Calculated properties

trirutile VTa2O6, spins alternating (001) planes by LDA (VWN) => largest atomic spin magnetic moment 1.865 μ_B
rhombohedral CoNaCs2F6 [R-3m, rhombohedral], -0.5% biaxial strain in the (0001) plane by DFT (PBE) => largest atomic spin magnetic moment 1.837 μ_B
spherocobaltite (CoCO3) by DFT (PBEsol) => largest atomic spin magnetic moment 2.585 μ_B
Gd2ZnIrO6 [P21/c] by PBE+U => largest atomic spin magnetic moment 6.840 μ_B
hexagonal V3Ti10Ge [P6_3/mmc, hexagonal] by DFT (PBE) => largest atomic spin magnetic moment 0.000 μ_B
wolframite-type WNiO4, spins ferromagnetic by B3LYP => largest atomic spin magnetic moment 1.693 μ_B; vs experimental value: WNiO4 (P2/c): ordered moment = 2.25 μB (single crystal, for Ni, single-crystal neutron diffraction)
trigonal Mn2Bi2Rb2O7 [P-3m1, trigonal] by PBE+U => largest atomic spin magnetic moment 3.990 μ_B
orthorhombic NbFeO4 [Cmmm, orthorhombic], +2% biaxial strain in the (001) plane by DFT (PBE) (remark: not the ground state) => largest atomic spin magnetic moment 3.924 μ_B